ordered Mo0.25W0.75Rh2 in Cm, No. 8 (Imm2 order) was studied in r²SCAN, where its electronic DOS in a window of about ±0.4 eV centered on the Fermi energy equals 0.709 states/eV per atom and its energy difference ΔE with respect to the Cm ordered configuration equals 0.138 meV atom⁻¹.
AgGeZr in I4/mmm, No. 139 was studied in HSE, where its theoretical Eg equals 0.0 eV.
Within HSE, As3Ba5 in P63/mcm, No. 193 (+4.5% biaxial strain in the (0001) plane, other dimensions held) is found to have a theoretical Eg of 0.0 eV.
Within r²SCAN, Li2PbSi in F-43m, No. 216 (remark: doubtful) is found to have a theoretical Eg of 0.0 eV.
F3Ga2 in C2/m, No. 12 was studied in PBEsol0, where its theoretical direct gap Eg,dir equals 4.390 eV.
Within GGA-PBEsol, CuNi2Sn in Amm2, No. 38 is found to have a volume per atom of 13 Å³/atom. In experiments on CuNi2Sn (Fm-3m), the volume is 13.05 Å³/atom (diffraction).
Within HSEsol, ordered PbS0.5Te0.5 in P4/mmm, No. 123 is found to have a theoretical direct gap Eg,dir of 0.408 eV.
Bi2Ta2O7 in Fd-3m was studied in optB86b-vdW, where its electronic DOS in a window of about ±0.4 eV centered on the Fermi energy equals 0.540 states/eV per atom.
AgBa2F2LiTe2 in P-4m2, No. 115 was studied in r²SCAN, where its volume per atom equals 25 Å³/atom.
Within HISS, Ba2Mn2O5 in P4/mmm, No. 123 (remark: not the ground state) is found to have a largest local magnetic moment (spin contribution) of 3.467 Bohr magnetons.
As2C3Ta5 in R-3m, No. 166 was studied in r²SCAN, where its E_form equals -0.7 eV atom⁻¹.
BaRhRuSn2 in P4/nmm, No. 129 was studied in GGA-PBEsol (remark: doubtful: the k-mesh, or the interpolation on it, may be too coarse), where its electronic DOS in a window of about ±0.2 eV centered on the Fermi energy equals 0.698 states/eV per atom.